Within PET-MAD-S 1.6 (machine-learned potential), titanium aluminum carbide 312 (Ti3AlC2) [P63/mmc] (+1.5% uniaxial strain along [0001]) is found to have a ΔE vs. the undeformed cell of 2.420 meV/atom and a uniaxial stress σ (positive in tension) of 4.047 GPa.
gallium nitride (GaN) (+1.5% biaxial strain in the (0001) plane, other dimensions held) was studied in GW (G0W0@PBE), where its calculated minimum direct energy gap equals 2.661 eV. Experimentally, unstrained GaN (wurtzite, P63mc) has a band gap of 3.39 eV (298 K).
InBN2 [P3m1] was studied in PET-MAD-S 1.6 (machine-learned potential), where its lowest optical phonon frequency at Γ (imaginary shown as negative) equals 183.9 cm^-1.
Within DFT-LDA, Fe2Pt3PdNi2 [Pmm2] (-1.6% uniaxial strain along [001]) is found to have a D(E) averaged from about 0.2 eV below to about 0.2 eV above E_F of 0.971 states/eV per atom, a spin polarisation near the Fermi level of -53.16 % and a highest spin moment of any atom of 3.122 μB.
MnZnO3 [R32] (+3% biaxial strain in the (0001) plane, other dimensions held) was studied in GGA-PBEsol, where its mean NN distance equals 1.942 Å, its minimum first-shell distance around Zn equals 2.020 Å and its longest Zn bond length in the first coordination shell equals 2.296 Å.
Within MACE-MPA-0 (machine-learned potential), Ti4CN3 [Cmmm] (+3.6% uniaxial strain along [001], other dimensions held) is found to have a ΔE vs. the undeformed cell of 19.14 meV/atom and a uniaxial stress σ (positive in tension) of 16.93 GPa.
Within AM05, CdHgSbCl [P3m1] is found to have a V/N of 34.1 Å³/atom.
TiHfSi [P63/mmc] (+2.4% biaxial strain in the (0001) plane) was studied in DFT-LDA (remark: doubtful), where its D(E) averaged from about 0.2 eV below to about 0.2 eV above E_F equals 0.408 states/eV per atom.
Within r²SCAN, W2Ti2SSe7 [Pm] is found to have a D(E) averaged from about 0.4 eV below to about 0.4 eV above E_F of 0.214 states/eV per atom.
GaSBr [Pmmn] (on the lattice of CrSBr) was studied in rev-vdW-DF2, where its mean NN distance equals 2.438 Å and its mean distance d_avg of the 6 nearest atoms from the Ga site equals 2.463 Å.
cadmium zirconate (CdZrO3) [R3c] (+1% biaxial strain in the (10-10) plane) was studied in AM05, where its harmonic mean of the directional hole effective masses equals 2.144 m_e, its ΔE vs. the undeformed cell equals 1.971 meV/atom and its mean in-plane stress (negative in compression) equals 2.377 GPa.
Within DFT-LDA, MnPd2 [Pnma] is found to have a D(E) averaged from about 0.4 eV below to about 0.4 eV above E_F of 0.615 states/eV per atom and a highest spin moment of any atom of 3.619 μB. As measured, MnPd2 (Pnma) has an ordered moment of 4 μB (orthorhombic, powder, for Mn, sample with 32 at% Mn, neutron diffraction).
ZnSnO2 [P4mm] was studied in DFT-LDA (remark: without LO-TO splitting), where its highest phonon wavenumber at q = 0 (without LO–TO splitting) equals 548 cm^-1.
Within r2SCAN+D3(BJ)-ATM, SbI3Cl8 [P-1] (+1% uniaxial strain along [100]) is found to have an ε_s of 6.9.
Mg2Zn3S5 [R3m] (-3% biaxial strain in the (0001) plane) was studied in GGA-PBE, where its electron effective mass m* equals 0.20 m_e.
Within r²SCAN, FeCoPtNi [Pmm2] (+0.8% uniaxial strain along [010]) is found to have a net magnetization of 1.50 μB/atom. Experimentally, unstrained Fe0.25Co0.25Ni0.25Pt0.25 (alloy, Fm-3m) has a saturation moment per atom of 1.464 μB (magnetization isotherm at 50 K).